{"compound": "B2InO6Y", "space_group": "R-3", "method": "r²SCANh", "atomic volume [A^3/atom]": 11}
{"compound": "Sb2Ti", "space_group": "I4/mcm", "system": "(112) surface plane", "method": "r²SCAN", "work function [eV]": 4.5}
{"compound": "Rh3Ti2", "space_group": "I4/mmm", "method": "isotropic Eliashberg theory in r²SCAN", "isotropic Eliashberg T_c [K]": 1.6}
{"compound": "FNa3Te", "space_group": "Pm-3m", "method": "HSE", "ΔE_f [eV/atom]": -1.8}
{"compound": "hexagonal Si2V", "method": "r²SCAN+rVV10", "density [g cm⁻³]": 4.77, "decomposition energy ΔE_d (compound minus competing phases) [meV/atom]": -133, "E_coh per atom [eV/atom]": 5.35, "DOS at E_F [per eV per atom]": 0.53, "lab value": "density = 4.5 g/cm³ (hexagonal)"}
{"compound": "FeGa3", "space_group": "P42/mnm", "method": "HSE", "theoretical lowest direct bandgap [eV]": 1.54, "theoretical electronic band gap E_g with SOC included [eV]": 0.96}
{"compound": "CaO4Ti2", "space_group": "Cmcm", "method": "r²SCAN+rVV10", "ΔE_f [eV/atom]": -3.3}
{"compound": "Ge3Ni4Si", "space_group": "P2_1/m", "system": "(012) surface plane, no spin", "method": "r²SCAN", "surface formation energy [J m⁻²]": 1.4}
{"compound": "C3Te2Y6", "space_group": "C2/m", "system": "(131) surface plane", "method": "r²SCAN", "surface formation energy [J m⁻²]": 0.7}
{"compound": "Ba3Sn2", "space_group": "P43212", "method": "r²SCAN", "shear modulus [GPa]": 16, "modulus of elasticity [GPa]": 41}
{"compound": "Al5Co2Ho3", "space_group": "P4/mbm", "method": "r²SCAN", "density [g cm⁻³]": 6.84, "decomposition energy ΔE_d (compound minus competing phases) [meV/atom]": 1, "DOS at E_F [per eV per atom]": 0.59}
{"compound": "Bi2Nb2O9Pb", "space_group": "I4/mmm", "method": "HSE", "theoretical lowest direct bandgap [eV]": 3.51}
{"compound": "Al3B4NdO12", "space_group": "R32", "method": "HSE", "atomic volume [A^3/atom]": 9}
{"compound": "BiSe2", "space_group": "C2/m", "method": "Boltzmann equation in r²SCAN+rVV10", "coherence fraction κ_C/(κ_P + κ_C) at 300 K from r2SCAN BTE calculations [%]": 11.10, "lattice thermal conductivity anisotropy ratio κ_max/κ_min at 300 K (BTE, r2SCAN)": 4.10, "smallest principal value of the lattice thermal conductivity tensor at 300 K from the Boltzmann transport equation with r²SCAN [W/(m K)]": 0.48, "average relative linewidth ⟨Γ/ω⟩ at 300 K from the r2SCAN phonon Boltzmann equation [%]": 3.76, "average κ_L at 300 K (BTE, r2SCAN) [W/(m K)]": 1.18}
{"compound": "CaCd3O4", "space_group": "Cmmm", "method": "r²SCAN", "net spin moment [μ_B/atom]": 0.0}
{"compound": "cubic AsGa", "method": "strained cells' levels (r²SCAN, without spin-orbit coupling)", "deformation potential E_def of the valence band [eV]": 2.3}
{"compound": "CoGaMn", "space_group": "I4mm", "system": "species: O2", "method": "r²SCAN", "energy liberated on incorporation of O2 [eV per molecule]": 6.88, "gravimetric O2 uptake in the first step [%]": 6.5}
{"compound": "CaO4Sc2", "space_group": "Pnma", "method": "HSE", "atomic volume [A^3/atom]": 12, "lab value": "volume = 11.80 Å³/atom (diffraction)"}
{"compound": "Bi2O5V", "space_group": "Ama2", "method": "r²SCAN+U", "ΔE_f [eV/atom]": -1.7}
{"compound": "Al3As2CuSe2", "space_group": "P-4m2", "system": "gap: HSE06, wavelength: 1550, thickness: 500", "method": "r²SCAN with independent particles and HSE06's gap, at 1550 nm", "sub-direct-gap refractive index n(1550 nm)": 2.68, "birefringence at 1550 nm (if below the direct band gap)": 0.040}
{"compound": "MoO6V3", "space_group": "R3", "method": "HSE06, on the structure from r²SCAN+U, of the electrons alone, at long wavelengths", "n_max − n_min": 0.087, "RI": 2.580}
{"compound": "Mg2ZrSn", "space_group": "P4/nmm", "method": "r²SCAN", "ΔE_f [eV/atom]": -0.2}
{"compound": "AsCa2NZn", "space_group": "P4/mmm", "method": "HSE", "ΔE_f [eV/atom]": -0.8}
{"compound": "Pt7In", "space_group": "Fm-3m", "method": "r²SCAN", "density [g cm⁻³]": 19.55, "decomposition energy ΔE_d (compound minus competing phases) [meV/atom]": 1, "E_coh per atom [eV/atom]": 5.49, "DOS at E_F [per eV per atom]": 1.21}